{"compound": "Fe3Co4Ni5", "space_group": "Pmm2", "method": "MACE-MPA-0 (machine-learned potential)", "shear modulus (Hill average) [GPa]": 87.74, "Young's modulus (Hill average) [GPa]": 227.4, "Poisson's ratio (Hill average)": 0.296}
{"compound": "zinc-blende germanium carbide", "space_group": "F4̄3m, no. 216", "system": "Liᵢ⁰ center, 32-atom cell, C-rich", "method": "DFT-PBEsol", "remark": "doubtful", "formation energy [eV]": 2.09}
{"compound": "wurtzite HgS", "space_group": "P63mc", "system": "(10-10) surface, 3.6 Å film", "method": "r2SCAN+D4", "ionization energy [eV]": 5.58, "observed": "HgS (phase not stated): ionisation energy = 5.9 eV (photoelectric threshold)"}
{"compound": "γ-gallium monoselenide", "space_group": "R3m, no. 160", "system": "two-dimensional (2D) nanosheet, 1 layer", "method": "PBE0@PBE", "electron affinity [eV]": 3.16, "observed": "GaSe (phase not stated): electron affinity = 3.35 eV"}
{"compound": "Ir₃Ni₂(100)", "space_group": "C2/m, no. 12", "system": "11.3 Å film", "method": "DFT-PBEsol", "work function [eV]": 5.49}
{"compound": "Ta₂MoCo", "space_group": "Fm3̄m, no. 225", "method": "DFT-PBEsol", "density of states within about 0.2 eV of the Fermi level [states/eV per atom]": 0.767, "spin polarisation near the Fermi level [%]": 36.71, "shear modulus (Hill average) [GPa]": 97.68, "Young's modulus (Hill average) [GPa]": 257.4, "elastic constant C11 [GPa]": 370.8, "elastic constant C12 [GPa]": 167.3}
{"compound": "alpha-Bi₂Pd(010)", "space_group": "C2/m, no. 12", "system": "8.7 Å film", "method": "DFT-PBE", "density of states within about 0.2 eV of the Fermi level [states/eV per atom]": 0.539}
{"compound": "corundum-type dirhodium trioxide(0001)", "system": "9.2 Å film", "method": "DFT-PBE", "remark": "doubtful: it includes the strain energy of another functional's geometry", "surface energy [J/m2]": 1.23}
{"compound": "Ni₂Ge (dinickel germanide)", "space_group": "P6₃/mmc, no. 194", "method": "DFT-PBE", "lattice constant a [Å]": 4.031, "lattice constant c [Å]": 5.095, "density [g/cm³]": 8.802, "mean distance to the nearest neighbour [Å]": 2.401, "shortest distance between two atoms [Å]": 2.327, "observed": "a = 3.934, c = 5.056 Å (B8_1)"}
{"compound": "ordered W₀.₂₅Mo₀.₇₅N", "space_group": "P3̄m1, no. 164", "system": "substitutional vanadium impurity at the W site, 1 in 4", "method": "PET-MAD-S 1.6 (machine-learned potential)", "substitution energy [eV]": -2.17}
{"compound": "titanium(IV) oxide-II(100)", "system": "6.8 Å film", "method": "DFT-PBE", "ionization energy [eV]": 7.78, "observed": "TiO2 (anatase, I41/amd): ionisation energy = 7.3 eV (valence band maximum relative to vacuum)"}
{"compound": "NaInF₄", "space_group": "R3̄m, no. 166", "system": "Cd_In center, 1 in 4", "method": "DFT-PBEsol", "substitution energy [eV]": 3.93}
{"compound": "WRh₃", "space_group": "P6₃/mmc, no. 194", "method": "PET-OMAD-S (machine-learned potential)", "volume [Å³/atom]": 13.9, "observed": "volume = 14.00 Å³/atom (diffraction)"}
{"compound": "HfSnPt₂S₈", "system": "two-dimensional (2D) nanosheet", "method": "DFT-HSE06", "electron affinity [eV]": 4.98}
{"compound": "CuNiZn₂Al₈", "space_group": "P422, no. 89", "method": "PET-OMat-S (machine-learned potential)", "shear modulus (Hill average) [GPa]": 29.82, "Young's modulus (Hill average) [GPa]": 80.46, "highest zone-centre vibration of the computed cell [cm⁻¹]": 310.3, "energy of mixing from NiZnAl4 and CuZnAl4 in the I422 structure [meV/atom]": -3.425}
{"compound": "ScSbSe2Te", "system": "sheet", "method": "DFT-PBE", "lattice constant a [Å]": 4.085, "lattice constant b [Å]": 7.073, "mean distance to the nearest neighbour [Å]": 2.789, "height between the outermost atoms [Å]": 6.786, "mean distance from Se to its 3 nearest neighbours [Å]": 2.721}